Ti2HgC in R-3m | r²SCAN | volume: 14.8 Å³/atom
Au2PdNi3Ta2 in Ibam, Ibam-type order, 25% pairs of dissimilar atoms | SevenNet-l3i5 (machine-learned potential) (remark: doubtful: it relaxed to a cell whose proportions differ from the given one's by over 8%) | volume: 14.6 Å³/atom
BiO2 (bismuth tetroxide) in P42/mnm, initial structure: rutile | MS-B86bl | volume: 15.8 Å³/atom; vs experimental value: BiO2 (P21/m): volume 23.80 Å³/atom (298 K, diffraction)
Bi2O2Te (bismuth oxytelluride) in I4/mmm, +2.4% (100) biaxial strain | PET-OMAD-S (machine-learned potential) | volume: 20.3 Å³/atom
WMoB in P4/mbm | BLYP | volume: 12.8 Å³/atom
Au2TlKI4 in I222, -2.4% (010) biaxial strain | GGA-PBEsol | volume: 35.6 Å³/atom
MgZnMo2O8 in P2 | PET-OMAD-S (machine-learned potential) | volume: 10.9 Å³/atom
Ti3Pt2Si4 in P3m1 | HISS | volume: 16.2 Å³/atom
Sn2SeTe in Pmn21 | LDA | volume: 28.1 Å³/atom
wurtzite cadmium(II) telluride in P63mc | MACE-MPA-0 (machine-learned potential) | volume: 36.9 Å³/atom; vs experimental value: CdTe (F-43m): volume 34.01 Å³/atom (diffraction)
Hf2BiKO6 in Amm2 | PET-OMat-S (machine-learned potential) | volume: 14.4 Å³/atom
Hg7MgS4Se4 in P3m1, +2.4% (11-20) biaxial strain | GGA-PBEsol | volume: 27.5 Å³/atom